We ran DFT (PBEsol) on Gd2O2Te (I4/mmm) and found that its cell volume per atom is 19.2 Å³ per atom. Measurements on it find a volume of 19.67 Å³/atom (diffraction).